First-principles data

compound  space group  system  method  theoretical smallest direct gap [eV]  expt.
LaYAl2O6  Imm2  uniaxial strain ∥ [100]: +1.6%  HSE06@PBE  5.971  -
Sc2Al3BN6  R3  in the unit cell of Ga2Al3BN6  SCAN+rVV10  3.845  -
4H-SnS2  P63mc  -2% uniaxial strain along [11-20]  mTASK  2.731  unstrained SnS2 (CdI2 type, P-3m1): smallest direct gap = 2.88 eV (single crystal, forbidden direct transitions, optical absorption)
K2PdSe2  Cmc21  -  r2SCAN meta-GGA  1.520  -
Lu2Si2O7  C2/m  +1.12% shear strain between [001] and [010]  DD-RSH-CAM+SOC  8.666  unstrained Lu2Si2O7 (C2/m): optical gap = 7.15 eV (10 K, exciton peak in synchrotron VUV luminescence excitation)
N  R-3c  -  rev-vdW-DF2  7.104  N2 (Pa-3): optical gap = 8.5 eV (film, 6 K, VUV absorption)
InHCl2  P21/m  -  rev-vdW-DF2  2.495  -
C3Si  Pmma  +4.5% biaxial strain parallel to (001)  DFT-LDA  0.543  -
TlAlPAs  Pmm2  -  HSE06 hybrid DFT  0.688  -
lithium orthoniobate  I-42m  in the unit cell of Li3VO4  DD-r2SCANH  8.588  -
Ca8Te3SeF8  C2/m  in the unit cell of Ca8Te3SeH8  HSE06 hybrid DFT  2.611  -
Ti2RuNiP2  I-42d  -  HSE12s  0.981  -